Calculated properties

Within HSE06+D3(BJ), Nb1 S8 Sn3 (No. 164) (at 2 GPa) is found to have a lowest optical phonon at the zone centre (negative if imaginary) of -62.26 cm⁻¹.
magnesium pyroarsenate (No. 12) (at 15 GPa) was studied in hybrid DFT (HSE06), where its volume equals 11 Å³ per atom. Experimentally, Mg2As2O7 (C2/m) at ambient pressure has a volume of 11.77 Å³/atom (diffraction).
Al2 B1 Ga2 N5 (No. 44) was studied in hybrid DFT (HSE06), where its volume equals 10 Å³ per atom.
Within WC, aluminum nitride (No. 225) (biaxially strained by -2.4% in the (001) plane) is found to have an energy relative to the unstrained cell of 16.58 meV/atom and a mean in-plane stress, positive in tension of -14.06 GPa.
cadmium gallate (No. 227) (lattice parameters set to CdIn2O4 values) was studied in r2SCAN+D3(BJ), where its theoretical band gap equals 1.3 eV.
Sr4MgAg (P4/mmm) was studied in r2SCAN-L (remark: doubtful: it includes the strain energy of another functional's geometry), where its formation energy equals -0.1 eV per atom.
Cd2 Hg2 S5 Zn1 (No. 160) was studied in r2SCAN+D4, where its lowest optical phonon at the zone centre (negative if imaginary) equals 17.69 cm⁻¹.
D022 VPd3 (biaxially strained by -1% in the (001) plane) was studied in AM05+SOC, where its density of states within about 0.2 eV of the Fermi level equals 0.871 states/eV per atom, its largest spin moment on one atom equals 0.411 μB and its largest orbital moment on one atom, in size equals 0.006 μB.
Within DFT (r2SCAN), Bi2CuO4 (P4/ncc) (remark: not the ground state) is found to have a lattice constant a of 8.496 Å, a lattice constant c of 5.848 Å, a density of 8.583 g/cm³ and a mean distance to the nearest neighbour of 1.996 Å. Experiment gives it a = 8.488, c = 5.79 Å (diffraction) and a density of 8.64 g/cm³ (kusachiite, X-ray density).
Hg4 S3 Se3 Zn2 (No. 156) (biaxially strained by -0.75% in the (0001) plane) was studied in DFT-PBEsol, where its volume equals 25 Å³ per atom.
VIrGe (F-43m) (on the lattice of VCoGe) was studied in PBE0-1/3, where its theoretical smallest direct gap equals 3.417 eV.
Within PET-MAD-S 1.6 (machine-learned potential), Ba1 Ga2 N4 Si1 (No. 121) is found to have a bulk modulus of 146 GPa.
L10 VIr (No. 123) was studied in optB88-vdW, where its formation energy equals -0.5 eV per atom.
Within PET-MAD-S 1.6 (machine-learned potential), C2 Hf1 Nb2 (No. 71) is found to have a lowest optical phonon at the zone centre (negative if imaginary) of 139.3 cm⁻¹.
F6 Nb1 V1 (No. 139) (biaxially strained by +1.5% in the (001) plane) was studied in DFT-PBEsol, where its density of states within about 0.4 eV of the Fermi level equals 0.508 states/eV per atom, its highest zone-centre vibration of the computed cell equals 548.0 cm⁻¹, its largest spin moment on one atom equals 2.019 μB, its energy relative to the unstrained cell equals 5.469 meV/atom and its mean in-plane stress, positive in tension equals 3.579 GPa.
Al2 Mg1 Sr1 Zn1 (No. 119) was studied in hybrid DFT (HSE06), where its theoretical band gap equals 0.0 eV.
gallium arsenate (No. 82) was studied in mBJ (remark: doubtful), where its hole mass (harmonic mean over directions) equals 6.121 m_e.
Fe3 Ni1 Ta2 (No. 166) was studied in PET-OMat-S (machine-learned potential), where its shear modulus (Hill average) equals 92.64 GPa, its Young's modulus (Hill average) equals 237.5 GPa, its elastic constant C11 equals 325.1 GPa, its elastic constant C12 equals 125.4 GPa, its elastic constant C13 equals 103.0 GPa and its elastic constant C33 equals 319.7 GPa.
GaNbO4 (F-43m) (+1.5% uniaxial strain along [110], other dimensions held) was studied in PET-OMat-S (machine-learned potential), where its energy relative to the unstrained cell equals 2.030 meV/atom and its uniaxial stress, positive in tension equals 1.662 GPa.
Within PBEsol+SOC, Al3 Ce1 Cu1 (No. 42) is found to have a density of states within about 0.4 eV of the Fermi level of 1.931 states/eV per atom, a largest spin moment on one atom of 0.465 μB and a largest orbital moment on one atom, in size of 0.528 μB. As measured, Al3 Ce1 Cu1 (I4mm) has an ordered moment of 0.28 μB (for Ce, the largest in an amplitude-modulated structure, below 2.7 K, by neutron diffraction, on a single crystal).
Au2 In2 La1 (No. 139) was studied in DFT (r2SCAN), where its density of states within about 0.2 eV of the Fermi level equals 0.501 states/eV per atom, its Drude plasma energy (mean over directions) equals 5.260 eV, its Drude plasma energy (in the basal plane) equals 5.681 eV, its Drude plasma energy (along c) equals 4.296 eV, its resistivity times mean free path, ρλ (mean over directions) equals 13.59 10⁻¹⁶ Ω m² and its resistivity times mean free path, ρλ (in the basal plane) equals 11.65 10⁻¹⁶ Ω m².
Within BEEF-vdW, As4 Be2 Ge1 Si1 (No. 82) is found to have a volume of 20 Å³ per atom.
Within DFT-PBEsol, Mg1 Se1 Te4 Zn4 (No. 160) is found to have a volume of 28 Å³ per atom.
Cd2GeS4 (I-4) (on the lattice of Cd2GeSe4) was studied in DFT (r2SCAN) (remark: without LO-TO splitting), where its highest zone-center phonon equals 349 cm⁻¹.